r2SCAN+rVV10 predicts that CaY2Te3 in C2/m has a calculated Eg of 0.00 eV. DFT (r2SCAN) gives cubic LiScAu2 in Fm-3m, cubic a calculated Eg of 0.00 eV. r2SCAN+rVV10 predicts that ZnSb2 in P212121 has a calculated Eg of 0.07 eV. hybrid DFT (HSE06) predicts that monoclinic Li2GaAlO4 in Pc, monoclinic has a calculated Eg of 6.07 eV. DFT (r2SCAN) gives SnSbTe in P3m1 a calculated Eg of 0.12 eV. HSE06+D3 predicts that tetragonal ordered In0.5Al0.5Te in I4/mcm, tetragonal has a calculated Eg of 0.00 eV. hybrid DFT (HSE06) predicts that tetragonal HgBe3Te4 in I-42m, tetragonal has a calculated Eg of 1.94 eV. DFT (r2SCAN) predicts that tetragonal SrPd2Cd2 in P4/nmm, tetragonal has a calculated Eg of 0.00 eV. hybrid DFT (HSE06) predicts that cubic Cs2Sn2O3 in I213, cubic has a calculated Eg of 2.14 eV. G0W0 with spin-orbit coupling gives MoTeO5 in Ima2 a calculated Eg of 4.18 eV. hybrid DFT (HSE06) predicts that tetragonal Li2Th5As2O8 in I4/mmm, tetragonal has a calculated Eg of 1.60 eV. DFT (r2SCAN) predicts that alpha-lithium magnesium nitride in F-43m, cubic has a calculated Eg of 2.99 eV. Experiment gives LiMgN (alloy, Fm-3m) a band gap of 3.2 eV (photoacoustic spectroscopy).